Calculated properties

crystal	space group	method	remark	result	experimental value
CaTaB4	Pbam	DFT (r2SCAN)	-	spectral width of the hyperbolic region 0.00 eV; chroma 2; perceptual lightness L* 70; colour coordinate a* -2; b* component in CIE L*a*b* color space 0.0; minimum plasma energy over polarizations 2.18 eV	-
Nd3GdAl4O12	Pm	hybrid DFT (HSE06)	4f levels left out	calculated electronic band gap 5.57 eV	-
SrCu4Sn2	#140	DFT (r2SCAN)	-	magnetic moment per atom 0.00 μB per atom	-
C-type erbium disilicate	-	Slack's formula on r²SCAN's elastic constants	-	Slack-model lattice thermal conductivity κL at room temperature 6.6 W/m-K	thermal conductivity = 4.6 W/(m K) (polycrystal, 295 K, steady-state thermoreflectance)
Ta6Zn7	R-3m	DFT (r2SCAN)	-	formation energy from the elements -0.15 eV per atom	-
α-molybdenum disilicide	#139	phonons alone in r²SCAN, at 300 K	-	electron λ_mfp (300 K, r2SCAN, any SOC correction applied) 42.1 nm; electron-phonon resistivity ρe-ph at room temperature 14.59 uOhm cm	resistivity = 21.5 μΩ cm (tetragonal, 295 K)
In4C3	#166	DFT (r2SCAN)	-	modulus of rigidity 59 GPa; Young's modulus (Y) 150 GPa	-
CrTi2O5	P-1	Boltzmann equation in r²SCAN+U	-	wave-like tunneling fraction of the lattice thermal conductivity at room temperature from the Boltzmann transport equation with r2SCAN+U 3.63 %; mean relative phonon linewidth at room temperature (BTE, r2SCAN+U) 1.15 %	-
BaCdSe2	#62	r²SCAN+rVV10	-	formation energy from the elements -1.56 eV per atom	-
CuBe2GaSe4	#121	hybrid DFT (HSE06)	-	calculated smallest direct gap 2.81 eV	-
SrMg4Pd	Pmma	DFT (r2SCAN)	-	incompressibility 38 GPa	-
hafnium indium carbide MAX phase	-	DFT (r2SCAN)	-	incompressibility 139 GPa	-
BaAlBO4	#146	DFT (r2SCAN)	-	magnetic moment per atom 0.00 μB per atom	-
SrCu(SeO3)2	#15	r²SCAN+U	-	calculated electronic band gap 2.40 eV	-
Hf2B3	Cmcm	DFT-PBEsol	-	ρ(300 K) 17.1 uOhm cm	-
BiSbTeSe2	#160	a photodiode's simulation (drift-diffusion, with HSE06's gap and AMSET on r²SCAN's bands)	-	photodiode f_3dB 6.84 GHz; η × f_3dB 6.84 GHz; saturation photocurrent density 3802.2 A/cm²	-